Computed values

Calculations on rhombohedral C4Cl3CoO4Ge in R3 (at 0.5 gigapascals) with rVV10 (remark: without LO-TO splitting) yield a highest-frequency Γ mode without LO–TO splitting of 2085 1/cm.
Calculations on orthorhombic C8H10 in Pbca with r2SCAN+D3(BJ) (remark: without LO-TO splitting) yield a highest-frequency Γ mode without LO–TO splitting of 3430 1/cm.
Calculations on hexagonal AuMn3Ta2 in P63/mmc with r²SCAN (remark: without LO-TO splitting) yield a highest-frequency Γ mode without LO–TO splitting of 330 1/cm.
Calculations on Nb6V in C2/m with PET-OMat-S (machine-learned potential) (remark: without LO-TO splitting) yield a highest-frequency Γ mode without LO–TO splitting of 204 1/cm.
Calculations on Ga3AlSbAs3 in P3m1 with BEEF-vdW (remark: without LO-TO splitting) yield a highest-frequency Γ mode without LO–TO splitting of 342 1/cm.
With PET-OMAD-S (machine-learned potential), we obtain for WSe3 in P4/mbm (remark: without LO-TO splitting) a highest-frequency Γ mode without LO–TO splitting of 346 1/cm.
Calculations on tetragonal NbTiSb in P4/nmm with GGA-PBEsol (remark: without LO-TO splitting) yield a highest-frequency Γ mode without LO–TO splitting of 274 1/cm.
With GGA-PBEsol, we obtain for trigonal TiLiCs2Cl6 in P-3m1 (remark: without LO-TO splitting) a highest-frequency Γ mode without LO–TO splitting of 384 1/cm.
With GGA-PBEsol, we obtain for tetragonal BiZnRb in P4/nmm (remark: without LO-TO splitting) a highest-frequency Γ mode without LO–TO splitting of 151 1/cm.
Calculations on hexagonal Cu2Mg2PAs in P-6m2 with PET-MAD-S 1.6 (machine-learned potential) (remark: without LO-TO splitting) yield a highest-frequency Γ mode without LO–TO splitting of 294 1/cm.
In experiments on ZnTe (zinc blende, F-43m), the highest zone-centre phonon is 177 cm⁻¹ (single crystal, 300 K, off-resonance Raman). Calculations on wurtzite ZnTe in P63mc with MACE-MPA-0 (machine-learned potential) (remark: without LO-TO splitting) yield a highest-frequency Γ mode without LO–TO splitting of 167 1/cm.
Calculations on monoclinic AlCaCl5 in C2/c with MACE-MPA-0 (machine-learned potential) (remark: without LO-TO splitting) yield a highest-frequency Γ mode without LO–TO splitting of 375 1/cm.
With HSE06, we obtain for tetragonal Al5Co4Ta in P4/mmm (remark: without LO-TO splitting) a highest-frequency Γ mode without LO–TO splitting of 445 1/cm.
Calculations on orthorhombic CuPtCo4 in Pmm2 with SevenNet-0 (machine-learned potential) (remark: without LO-TO splitting) yield a highest-frequency Γ mode without LO–TO splitting of 228 1/cm.
Calculations on tetragonal Cd4S2SeTe in P-4m2 with GGA-PBEsol (remark: without LO-TO splitting) yield a highest-frequency Γ mode without LO–TO splitting of 267 1/cm.
Calculations on RuCuAl2 in P4/mmm with GGA-PBEsol (remark: without LO-TO splitting) yield a highest-frequency Γ mode without LO–TO splitting of 411 1/cm.
Calculations on cubic Ni2FeSb in Fm-3m with PET-OMat-S (machine-learned potential) (remark: not the ground state; without LO-TO splitting) yield a highest-frequency Γ mode without LO–TO splitting of 187 1/cm.
Calculations on triclinic Hg2SnZn3S6 in P1 with MACE-MPA-0 (machine-learned potential) (remark: without LO-TO splitting) yield a highest-frequency Γ mode without LO–TO splitting of 289 1/cm.
With vdW-DF-cx, we obtain for tetragonal Al3CuP2Te2 in P-4m2 (remark: without LO-TO splitting) a highest-frequency Γ mode without LO–TO splitting of 418 1/cm.
With SevenNet-0 (machine-learned potential), we obtain for PtIrNi in P3m1 (remark: without LO-TO splitting) a highest-frequency Γ mode without LO–TO splitting of 247 1/cm.
With SevenNet-l3i5 (machine-learned potential), we obtain for tetragonal Al2Ir2Fe2MnTi in P-4m2 (remark: without LO-TO splitting) a highest-frequency Γ mode without LO–TO splitting of 359 1/cm.
Calculations on orthorhombic HfSc3N4 in Cmmm with MACE-MPA-0 (machine-learned potential) (remark: without LO-TO splitting) yield a highest-frequency Γ mode without LO–TO splitting of 610 1/cm.
With PET-OMat-S (machine-learned potential), we obtain for tetragonal Pd3Y2In in P4/mmm (remark: without LO-TO splitting) a highest-frequency Γ mode without LO–TO splitting of 171 1/cm.
With PET-OMat-S (machine-learned potential), we obtain for trigonal V2CoBa3O9 in P-3m1 (remark: without LO-TO splitting) a highest-frequency Γ mode without LO–TO splitting of 728 1/cm.
Calculations on rhombohedral Sn4Ir2Mn in R-3m with GGA-PBEsol (remark: not the ground state; without LO-TO splitting) yield a highest-frequency Γ mode without LO–TO splitting of 173 1/cm.
Calculations on Mn2Fe3Co2 in I4mm with MEAM (force field) (remark: without LO-TO splitting) yield a highest-frequency Γ mode without LO–TO splitting of 260 1/cm.
Calculations on tetragonal SnPt2Np2 in P4/mbm with MACE-MPA-0 (machine-learned potential) (remark: without LO-TO splitting) yield a highest-frequency Γ mode without LO–TO splitting of 126 1/cm.
With MACE-MPA-0 (machine-learned potential), we obtain for rhombohedral PtTa3S4Te4 in R3m (remark: without LO-TO splitting) a highest-frequency Γ mode without LO–TO splitting of 345 1/cm.
Calculations on tetragonal WNb5Si4 in P4/mmm with PET-OMat-S (machine-learned potential) (remark: without LO-TO splitting) yield a highest-frequency Γ mode without LO–TO splitting of 288 1/cm.
Calculations on rhombohedral ZnCd4SeTe4 in R3m with Stillinger-Weber (force field) (remark: without LO-TO splitting) yield a highest-frequency Γ mode without LO–TO splitting of 264 1/cm.
With MACE-MPA-0 (machine-learned potential), we obtain for tetragonal Ga4FeSc2Ge2 in I4/mmm (remark: without LO-TO splitting) a highest-frequency Γ mode without LO–TO splitting of 274 1/cm.
With r²SCAN, we obtain for Fe4AuGeC2 in P-6m2 (remark: without LO-TO splitting) a highest-frequency Γ mode without LO–TO splitting of 604 1/cm.